First-principles data

compound & symmetry & case & functional & remark & mean atomic volume [Å³/atom] & experimental value \\
\hline
Ta3VS10 & Amm2 & - & DFT-r2SCAN & - & 28 & - \\
HfNiLa$_{2}$O$_{6}$ & P4/mmm, tetragonal & - & DFT-PBEsol & - & 13 & - \\
AsS & C2/c & - & rev-vdW-DF2 & doubtful: it relaxed to a cell whose proportions differ from the given one's by over 8% & 24 & volume 25.38 Å³/atom (diffraction) \\
Re$_{8}$Ti$_{2}$ZrHf & P3m1, trigonal & - & DFT-PBE & - & 17 & - \\
V$_{2}$Ti$_{3}$N$_{5}$ & Immm, orthorhombic & -1.5% uniaxial strain along [100] & PET-MAD-S 1.6 (machine-learned potential) & - & 9 & - \\
V$_{3}$Ti$_{4}$N$_{7}$ & C2/m, monoclinic & - & PET-OMAD-S (machine-learned potential) & - & 9 & - \\
Ti5SiN8 & F-43m & -1% biaxial strain in the (001) plane & DFT-r2SCAN & - & 10 & - \\
Co$_{6}$Ta$_{7}$ & R$\bar{3}$m, rhombohedral & - & EAM (force field) & - & 15 & - \\
Cd3STe2 & Cm & - & PET-MAD-S 1.6+D3(BJ) (machine-learned potential) & - & 31 & - \\
Ru & - & - & r2SCAN+rVV10 & - & 13 & volume 13.57 Å³/atom (diffraction) \\
SnSi3 & R3m & - & MACE-MPA-0 (machine-learned potential) & - & 24 & - \\
SbTe$_{4}$ & P4/mcc, tetragonal & - & DFT-PBEsol & - & 31 & - \\
SnSi$_{3}$C$_{2}$Ge$_{2}$ & Pmm2, orthorhombic & +2.4% biaxial strain in the (100) plane & PET-MAD-S 1.6 (machine-learned potential) & doubtful: it relaxed to a cell whose proportions differ from the given one's by over 8% & 17 & - \\
AlCu$_{2}$Ni & Cmmm, orthorhombic & +3% biaxial strain in the (010) plane & EAM (force field) & doubtful: it relaxed to a cell whose proportions differ from the given one's by over 8% & 13 & - \\
Cd3In & Immm & - & PET-MAD-S 1.6 (machine-learned potential) & - & 23 & - \\
ordered Mg$_{0.75}$Zn$_{0.25}$O & R$\bar{3}$m, rhombohedral & -3% biaxial strain in the (0001) plane & DFT-PBE & - & 9 & - \\